Crystal; Symmetry; Case; Functional; Volume in PBE+MBD [Å³ per atom]; experiment
rhombohedral AsI3; R-3; scheme: MBD, parts: molecules; PBE+MBD; 38.21; volume = 40.19 Å³/atom (diffraction)